First-principles data

PBE+D3(BJ) predicts that a neutral hafnium vacancy in ZrHf2Se6 (space group P-3m1) (36-atom cell) has a mean radial shift ⟨Δr⟩ of the defect's first neighbours (negative if inward) of -0.053 Å and a largest displacement of a host atom of 0.087 Å. HSE06@PBE gives In4Te2SeS (space group Pm) a computed Eg of 0.40 eV. DFT (LDA) predicts that Zn substituting for Ga (site 2 of 2) in In2Ga2SSe3 (space group P3m1) (1 in 8) (remark: doubtful: it includes the strain energy of another functional's geometry) has an energy of substitution of 0.56 eV. Measurements on MoS2 (2H monolayer, P63/mmc) find an ionisation energy of 6.02 eV (monolayer, UPS). DFT-r2SCAN gives an isolated sheet of 3R-MoS2 (3 layers) (remark: doubtful) an ionization potential (IP) of 5.50 eV. SevenNet-l3i5 (machine-learned potential) gives arsenic substituting for selenium (next to 1 Mg and 3 Zn) in ordered Mg0.5Zn0.5Se (space group P3m1) (1 in 18) an energy of substitution of 1.57 eV. r2SCAN+rVV10 gives a neutral Ni vacancy in Fe3CoPtNi (space group P3m1) (36-atom cell) a mean density of states in a window of roughly ±0.4 eV centred on EF of 0.669 states/eV per atom, a degree of spin polarisation around EF of -59.97 %, a total magnetization of the cell of 66.97 Bohr magnetons and a largest on-site spin moment of 3.042 Bohr magnetons. DFT-PBEsol gives NiPd2RuGe2 (space group P-4m2) a volume per atom of 14.1 A^3/atom. PBE0 predicts that Al2InSc2N5 (space group Cm) has a computed Eg of 3.60 eV. DFT-r2SCAN predicts that the (110) surface of Ru2Cu3Al5 (space group C2/m) (7.9 Å film) (remark: doubtful: it includes the strain energy of another functional's geometry) has a surface energy γ of 1.87 J/m2. DFT-r2SCAN gives In3PAsSb (space group Imm2) a cell parameter a of 4.386 Å, a lattice parameter b of 4.387 Å, a lattice parameter c of 18.49 Å, a mass density of 5.341 g/cc, an average nearest-neighbor distance of 2.652 Å and a smallest interatomic separation of 2.601 Å. PBE+D3(BJ) predicts that antimony substituting for sulfur (site 1 of 5) in Sn2HfS5Se (space group P3m1) (5% Sb) (remark: doubtful: the moment doesn't fit the electron count, so bands are partly filled on this k-mesh) has a total magnetization of the cell of 0.555 Bohr magnetons and a largest on-site spin moment of 0.104 Bohr magnetons. EAM (force field) gives NiCu3 (space group Pm-3m) a volume per atom of 11.8 A^3/atom. As measured, bulk SiO2 (amorphous, fused silica) has a band gap of 9.0 eV (298 K). DFT-PBEsol gives the (010) surface of SiO2 (space group Cc) (8.8 Å film) a computed Eg of 1.79 eV. r2SCAN+D3(BJ) predicts that an isolated sheet of SnCuO2 (space group P4mm) (3 layers) has an average nearest-neighbor distance of 2.002 Å, a thickness excluding van der Waals radii of 10.52 Å and a mean interlayer spacing ⟨d⟩ of 4.499 Å. DFT-PBEsol gives the (010) surface of Li2PdO2 (space group Immm) (3.8 Å film) an average nearest-neighbor distance of 1.925 Å, a vertical distance between the film's topmost and bottommost nuclei of 1.862 Å and a smallest interatomic separation of 1.900 Å. PBE+D3 gives a (001) thin film of RbF (about 11 Å thick) an ionization potential (IP) of 5.53 eV. DFT-PBEsol predicts that the (100) surface of orthorhombic TiNiSi (space group Pnma) (9.1 Å film) has a work function of 4.76 eV. DFT (LDA) gives the (0001) surface of Mg3Sn (space group P63/mmc) (12.8 Å film) a surface energy γ of 0.59 J/m2. DFT-PBEsol predicts that a neutral aluminum vacancy (next to 11 Al and 1 Ni) in Al7Ni (space group P-1) (32-atom cell) has a mean radial shift ⟨Δr⟩ of the defect's first neighbours (negative if inward) of -0.054 Å and a largest displacement of a host atom of 0.336 Å. DFT-PBE gives a neutral As vacancy (next to 1 Al and 3 In) in InAlAs2 (space group R3m) (32-atom cell, from the pure elements) (remark: doubtful: it includes the strain energy of another functional's geometry) an E_form of 2.05 eV. DFT-PBEsol predicts that germanium substituting for gallium in AlGa2As3 (space group Imm2) (1 in 10) has an energy of substitution of 1.35 eV. DFT-PBEsol gives the (100) face of ordered PtGe0.5Si0.5 (space group Pmn2_1) (3.6 Å film) a work function of 4.90 eV. MACE-MPA-0 (machine-learned potential) gives Ni2PdPtSi2Ge2 (space group Pm) a volume per atom of 14.4 A^3/atom. In experiments on Cd (phase not stated), the mean surface energy is 0.675 J/m² (563 to 573 K). PBE+D3 predicts that the (10-10) surface of hcp Cd (space group P63/mmc) (7.6 Å film) (remark: doubtful) has a surface energy γ of 0.63 J/m2. rSCAN predicts that Pd4Te3SeS4 (space group P1) has a computed Eg of 0.49 eV. PBE+D3(BJ) gives a sheet of W2MoS3Se3 (space group Cm) (1 layer) a cleaving energy of 0.55 J/m2. PBE0 predicts that GaInSeTe (space group P-6m2) (under -0.5% of biaxial strain in the (0001) plane (on the ordered crystal's own axes)) has a computed width of the largest electronic gap close to EF of 1.279 eV and a computed gap between the highest occupied and lowest unoccupied levels of 1.279 eV. optB86b-vdW predicts that an isolated sheet of WNbS4 (space group Cm) (2 layers) has a work function of 6.08 eV. SevenNet-0 (machine-learned potential) gives the (110) face of L21 MnCo2Si (7.9 Å film) a surface energy γ of 1.76 J/m2. DFT-PBE gives a neutral indium vacancy in InPd (space group P4/mmm) (under +1% of biaxial strain in the (001) plane, 32-atom cell, In-rich) an E_form of 1.21 eV. Experiment gives PtFe (P4/mmm) a = 2.724, c = 3.72 Å (diffraction). Experiment gives PtFe (tetraferroplatinum, P4/mmm) a density of 15.07 g/cm³. DFT-PBEsol gives L10 PtFe (space group P4/mmm) a cell parameter a of 2.684 Å, a lattice parameter c of 3.720 Å, a mass density of 15.55 g/cc, an average nearest-neighbor distance of 2.657 Å and a smallest interatomic separation of 2.657 Å. PBE+D3(BJ) gives AgKSiO3 (space group C2/c) a computed Eg of 1.66 eV.